Formula, Space group, Case, Method, Remark, Result, experimental value
zirconium(IV) oxide (ZrO2), "P42/nmc, tetragonal", +2.4% biaxial strain in the (001) plane, DFT-PBE, -, volume 12.0 Å³/atom, unstrained ZrO2 (P42/nmc): volume = 11.13 Å³/atom (diffraction)
Pb2Si4CGe5, "P3m1, trigonal", -, DFT-PBE, -, density 5.439 g/cm³; mean distance to the nearest neighbour 2.380 Å; lattice constant a 3.777 Å; lattice constant c 22.29 Å; mean distance from the Pb site to its 4 nearest neighbours 2.953 Å, -
NiAs-type molybdenum mononitride, -, -, DFT-PBE, -, density of states within about 0.2 eV of the Fermi level 0.783 states/eV per atom; shear modulus (Hill average) 119.4 GPa; Young's modulus (Hill average) 320.5 GPa; elastic constant C11 537.2 GPa; elastic constant C12 240.3 GPa; elastic constant C13 228.3 GPa, MoN (P63mc): shear modulus = 190 GPa (ultrasonic sound velocities)
scandium indium nitride (Sc3InN4), "C2/m, monoclinic", -2% biaxial strain in the (001) plane, DFT (LDA), -, electron effective mass 0.42 m_e, -
Fe3SSe2, "P4/nmm, tetragonal", -1.6% biaxial strain in the (001) plane, rev-vdW-DF2, -, volume 17.1 Å³/atom, -
InAlNSb, "P3m1, trigonal", -, DFT-PBEsol, -, density 5.394 g/cm³; mean distance to the nearest neighbour 2.157 Å; lattice constant a 3.877 Å; lattice constant c 6.566 Å; mean distance from the N site to its 4 nearest neighbours 2.194 Å, -
MnN2O6, Pa-3, -2% uniaxial strain along [111], DFT-PBEsol, -, volume 12.3 Å³/atom, unstrained MnN2O6 (Pa-3): volume = 11.85 Å³/atom (diffraction)
Ti2GeSi3, "P2/c, monoclinic", +3% biaxial strain in the (001) plane, DFT (r2SCAN), -, volume 15.2 Å³/atom, -
SiSn, "P63mc, hexagonal", -, DFT-PBE, -, computed smallest direct gap 0.193 eV, -
tin zirconium titanium oxide (Sn2ZrTiO6), "P4/mmm, tetragonal", -, SevenNet-l3i5 (machine-learned potential), -, elastic constant C44 58.73 GPa, -
KCrP2S7, "C2, monoclinic", -, DFT-PBE, -, largest spin moment on one atom 2.611 μB, -
scandium indium nitride (ScInN2), "P4/mmm, tetragonal", -, PBE+D3(BJ)-ATM, -, bulk modulus 188 GPa, -
cubic SrTiO3, Pm-3m, +1.6% uniaxial strain along [111], PBE+U, -, "energy relative to the unstrained cell 2.634 meV/atom; uniaxial stress, positive in tension 4.265 GPa", -
α-quartz silicon(IV) oxide, -, -, revPBE, doubtful: it includes the strain energy of another functional's geometry, energy relative to the Ima2 structure -15.32 meV/atom, -
K2O6BrCl, "Cm, monoclinic", -, SevenNet-l3i5 (machine-learned potential), without LO-TO splitting, highest zone-center phonon 882 cm-1, -
gallium titanium tantalum oxide (GaTiTaO6), "P42nm, tetragonal", -, hybrid DFT (HSE06), -, computed smallest direct gap 3.378 eV, -